Calculations on Pt3Ni3Sn2 [P-4m2, tetragonal] (uniaxial strain ∥ [110]: -2.4%) with PBEsol yield a lattice constant a of 3.805 Å, a lattice constant c of 7.864 Å, a density of 14.57 g/cm³, a mean distance to the nearest neighbour of 2.652 Å, a shortest distance from Ni to its first shell of neighbours of 2.652 Å and a longest distance from Ni to its first shell of neighbours of 2.772 Å. Calculations on Ta2N2PBr [Pc, monoclinic] with PBE+D3(BJ) yield a lattice constant a of 8.445 Å, a lattice constant b of 5.147 Å, a lattice constant c of 5.238 Å, a density of 7.514 g/cm³, a mean distance to the nearest neighbour of 2.219 Å and a β of the conventional cell of 103.6 °. With PBEsol, we obtain for Pt6TaGeSi [P-6, hexagonal] a lattice constant a of 6.944 Å, a lattice constant c of 3.322 Å, a density of 17.38 g/cm³ and a mean distance to the nearest neighbour of 2.511 Å. Calculations on PbSi4C7 [P-6, hexagonal] (uniaxial strain ∥ [1-100]: -0.75%) with PBE+D3(BJ) yield a lattice constant a of 5.317 Å, a lattice constant c of 6.549 Å, a density of 4.160 g/cm³, a mean distance to the nearest neighbour of 1.694 Å, a shortest distance from C to its first shell of neighbours of 1.435 Å and a longest distance from C to its first shell of neighbours of 1.796 Å. With PBE, we obtain for HfMgZn4 [Pmma, orthorhombic] ((001) biaxial strain, ε = -0.75%) a lattice constant a of 5.219 Å, a lattice constant b of 5.147 Å, a lattice constant c of 7.334 Å, a density of 7.828 g/cm³, a mean distance to the nearest neighbour of 2.704 Å and a shortest distance from Hf to its first shell of neighbours of 2.974 Å. Calculations on MgGe2O5 [P-1, triclinic] with r2SCAN yield a lattice constant a of 5.078 Å, a lattice constant b of 5.495 Å, a lattice constant c of 6.729 Å, a density of 5.116 g/cm³ and a mean distance to the nearest neighbour of 1.817 Å. With PBE, we obtain for Lu2CoC4 [Ibam, orthorhombic] a lattice constant a of 7.403 Å, a lattice constant b of 9.295 Å and a lattice constant c of 4.944 Å. Calculations on ordered Sn0.125Ge0.125Si0.75 [P-42m, tetragonal] (pressurized to 6 GPa) with PBEsol yield a lattice constant a of 5.477 Å, a lattice constant c of 5.481 Å, a density of 3.635 g/cm³, a mean distance to the nearest neighbour of 2.350 Å, a shortest distance from Si to its first shell of neighbours of 2.326 Å and a longest distance from Si to its first shell of neighbours of 2.481 Å. With PBEsol, we obtain for MnFe2O4 [Fd-3m] a lattice constant a of 8.134 Å, a density of 5.692 g/cm³ and a mean distance to the nearest neighbour of 1.935 Å. Measurements on MnFe2O4 (Fd-3m) find a = 8.474 Å (spinel) and a density of 5 g/cm³ (spinel, X-ray density). Calculations on beta-GaSe ((0001) biaxial strain, ε = +2.4%) with PBE+D3(BJ) yield a lattice constant a of 3.868 Å, a lattice constant c of 15.74 Å, a density of 4.841 g/cm³, a mean distance to the nearest neighbour of 2.481 Å, a shortest distance from Ga to its first shell of neighbours of 2.455 Å and a longest distance from Ga to its first shell of neighbours of 2.508 Å. As measured, unstrained GaSe (hexagonal, P63/mmc) has a = 3.755, c = 15.94 Å and a density of 5.03 g/cm³. With PBE, we obtain for ordered Ge0.5Si2.5C [Pmm2, orthorhombic] ((001) biaxial strain, ε = -0.5%) a lattice constant a of 3.471 Å, a lattice constant b of 3.474 Å, a lattice constant c of 10.02 Å, a density of 3.257 g/cm³, a mean distance to the nearest neighbour of 2.106 Å and a shortest distance from Si to its first shell of neighbours of 1.989 Å. With PBE, we obtain for tetragonal perovskite PbTiO3 ((001) biaxial strain, ε = +1%) a lattice constant a of 3.880 Å, a lattice constant c of 4.656 Å, a density of 7.179 g/cm³, a mean distance to the nearest neighbour of 1.997 Å, a shortest distance from Pb to its first shell of neighbours of 2.493 Å and a longest distance from Pb to its first shell of neighbours of 2.493 Å. When unstrained PbTiO3 (P4mm) is measured, the density is 7.9 g/cm³ (single crystal). When unstrained PbTiO3 (tetragonal, P4mm) is measured, a = 3.905, c = 4.152 Å (298 K). Calculations on ordered InP0.5Sb0.5 [R3m, rhombohedral] with PBE yield a lattice constant a of 4.449 Å, a lattice constant c of 21.91 Å, a density of 5.070 g/cm³ and a mean distance to the nearest neighbour of 2.659 Å. Calculations on TiZr2O6 [Immm] (at 10 GPa) with LDA yield a lattice constant a of 3.477 Å, a lattice constant b of 4.890 Å, a lattice constant c of 10.30 Å, a density of 6.189 g/cm³, a mean distance to the nearest neighbour of 2.075 Å and a shortest distance from Ti to its first shell of neighbours of 2.049 Å. With PBEsol, we obtain for Co3Au [Pm-3m, cubic] (uniaxial strain ∥ [111]: +4.5%) a lattice constant a of 3.682 Å, a density of 12.46 g/cm³, a mean distance to the nearest neighbour of 2.557 Å, a shortest distance from Co to its first shell of neighbours of 2.557 Å, a longest distance from Co to its first shell of neighbours of 2.650 Å and a mean transverse strain of -0.857 %. With PBE+D3(BJ), we obtain for MoWP2I2 [P-6m2] (at 1 GPa) a lattice constant a of 3.346 Å, a lattice constant c of 12.17 Å, a density of 8.382 g/cm³, a mean distance to the nearest neighbour of 2.611 Å, a shortest distance from W to its first shell of neighbours of 2.438 Å and a longest distance from W to its first shell of neighbours of 2.438 Å. With PBE+D3(BJ), we obtain for ordered W0.75Mo0.25S2 [P-6m2, hexagonal] ((0001) biaxial strain, ε = -2.25%) a lattice constant a of 3.082 Å, a lattice constant c of 24.44 Å, a density of 7.465 g/cm³, a mean distance to the nearest neighbour of 2.392 Å, a shortest distance from S to its first shell of neighbours of 2.386 Å and a longest distance from S to its first shell of neighbours of 2.394 Å. With PBE, we obtain for HgZn2Sn3P6 [P-4m2] (+2% biaxial strain in the (110) plane) a lattice constant a of 4.085 Å, a lattice constant c of 17.76 Å, a density of 4.896 g/cm³, a mean distance to the nearest neighbour of 2.497 Å, a shortest distance from Zn to its first shell of neighbours of 2.423 Å and a longest distance from Zn to its first shell of neighbours of 2.424 Å. With PBEsol, we obtain for BiCrO3 [P4mm, tetragonal] (pressurized to 6 GPa) a lattice constant a of 3.797 Å, a lattice constant c of 3.932 Å, a density of 9.050 g/cm³ and a mean distance to the nearest neighbour of 1.994 Å. Measurements on BiCrO3 (perovskite, C2/c) at ambient pressure find a density of 8.715 g/cm³ (from unit-cell volume). Calculations on orthorhombic SiSe2 ((100) biaxial strain, ε = +0.5%) with r²SCAN+D3(BJ) yield a lattice constant a of 5.926 Å, a lattice constant b of 9.720 Å, a lattice constant c of 5.868 Å, a density of 3.656 g/cm³, a mean distance to the nearest neighbour of 2.282 Å and a shortest distance from Si to its first shell of neighbours of 2.282 Å. Experimentally, SiSe2 (Ibam) has a = 6.003 Å (quoted from Pearson's Handbook, on the paper's own axes). Experimentally, unstrained SiSe2 (Ibam) has a density of 3.65 g/cm³. Calculations on CaLa2TiO6 [P21/c, monoclinic] (uniaxial strain ∥ [010]: -1.5%) with PBEsol yield a lattice constant a of 5.673 Å, a lattice constant b of 5.765 Å, a lattice constant c of 9.863 Å, a density of 5.774 g/cm³, a mean distance to the nearest neighbour of 2.076 Å and a shortest distance from La to its first shell of neighbours of 2.361 Å. With PBE, we obtain for ordered GaAs0.5Sb0.5 [P3m1, trigonal] ((0001) biaxial strain, ε = +3%) a lattice constant a of 4.350 Å, a lattice constant c of 6.888 Å, a density of 4.945 g/cm³, a mean distance to the nearest neighbour of 2.580 Å, a shortest distance from Ga to its first shell of neighbours of 2.511 Å and a longest distance from Ga to its first shell of neighbours of 2.705 Å. Calculations on MoVSn2Se8 [P2/m] with rev-vdW-DF2 yield a lattice constant a of 6.838 Å, a lattice constant b of 3.559 Å, a lattice constant c of 11.48 Å, a density of 6.048 g/cm³, a mean distance to the nearest neighbour of 2.560 Å and a β of the conventional cell of 92.76 °. With r2SCAN, we obtain for VW2N3 [Amm2, orthorhombic] a lattice constant a of 2.797 Å, a lattice constant b of 2.834 Å, a lattice constant c of 14.63 Å, a density of 13.19 g/cm³, a mean distance to the nearest neighbour of 2.134 Å and a shortest distance from N to its first shell of neighbours of 2.118 Å. Calculations on ordered CrSe0.5Te0.5 [P4mm, tetragonal] with rev-vdW-DF2 yield a lattice constant a of 3.552 Å, a lattice constant c of 6.402 Å, a density of 6.384 g/cm³, a mean distance to the nearest neighbour of 2.473 Å, a shortest distance from Cr to its first shell of neighbours of 2.431 Å and a longest distance from Cr to its first shell of neighbours of 2.600 Å. With PBE, we obtain for HfZrTi3N5 [Imm2, orthorhombic] a lattice constant a of 3.103 Å, a lattice constant b of 4.407 Å, a lattice constant c of 15.50 Å, a density of 7.572 g/cm³ and a mean distance to the nearest neighbour of 2.158 Å. With PBE+U, we obtain for AgSnFe2F9 [C2/c] a lattice constant a of 7.727 Å, a lattice constant b of 12.62 Å, a lattice constant c of 7.689 Å and a β of the conventional cell of 96.30 °. With r²SCAN+D3(BJ), we obtain for TiPt3SSe7 [Pm, monoclinic] (uniaxial strain ∥ [010]: +1.6%) a lattice constant a of 6.221 Å, a lattice constant b of 3.711 Å, a lattice constant c of 11.15 Å, a density of 7.862 g/cm³, a mean distance to the nearest neighbour of 2.469 Å and a shortest distance from Ti to its first shell of neighbours of 2.321 Å. With PBE, we obtain for Ta3NbC4 [Pmmm] (-0.75% uniaxial strain along [001]) a lattice constant a of 3.181 Å, a lattice constant b of 4.466 Å, a lattice constant c of 6.294 Å, a density of 12.70 g/cm³, a mean distance to the nearest neighbour of 2.230 Å and a shortest distance from Ta to its first shell of neighbours of 2.227 Å. Calculations on a 2D slab of TaWS4 (uniaxial strain of +1.5% in the sheet plane, transverse to the shortest primitive vector) with PBEsol yield a lattice constant a of 3.220 Å, a lattice constant b of 5.697 Å, a mean distance to the nearest neighbour of 2.418 Å, a height between the outermost atoms of 3.109 Å, a shortest distance from Ta to its first shell of neighbours of 2.436 Å and a longest distance from Ta to its first shell of neighbours of 2.469 Å. With PBEsol, we obtain for NdNi3C [Pm-3m, cubic] (pressurized to 3 GPa) a lattice constant a of 3.942 Å, a density of 9.006 g/cm³, a mean distance to the nearest neighbour of 2.135 Å, a shortest distance from Nd to its first shell of neighbours of 2.788 Å, a longest distance from Nd to its first shell of neighbours of 2.788 Å and a change in volume of -1.697 %. Calculations on ScGeSbTe4 [Cmme, orthorhombic] ((001) biaxial strain, ε = -0.8%) with PBE yield a lattice constant a of 8.395 Å, a lattice constant b of 11.74 Å, a lattice constant c of 8.643 Å, a density of 5.848 g/cm³, a mean distance to the nearest neighbour of 2.954 Å and a shortest distance from Sc to its first shell of neighbours of 2.934 Å.